Computed values

When CuFeY [#74] is calculated with DFT (PBE), the volume is 16 Å³ per atom.
We ran PET-OMat-S (machine-learned potential) on SnPb [#119] and found that its volume is 31 Å³ per atom.
When Ga3AlP3As [Cm] (-1.5% uniaxial strain along [010]) is calculated with DFT (PBEsol), the volume is 21 Å³ per atom.
We ran DFT (PBEsol) on Ta2Nb3VN6 [P3m1] (+1% uniaxial strain along [1-100]) and found that its volume is 10 Å³ per atom.
We ran PBE+D3(BJ) on CdI2-type MgI2 [P-3m1] (+1% biaxial strain in the (0001) plane) and found that its volume is 34 Å³ per atom. When unstrained MgI2 (P-3m1) is measured, the volume is 34.18 Å³/atom (150 K, diffraction).
When ordered PbZr0.5Ti0.5O3 [#123] is calculated with DFT (PBE), the volume is 14 Å³ per atom.
When LiPt6Pd [P4/mmm] is calculated with DFT (PBEsol), the volume is 14 Å³ per atom.
When PtCo3Fe4 [#123] (under biaxial strain of -1% in the (100) plane) is calculated with DFT (PBE), the volume is 12 Å³ per atom.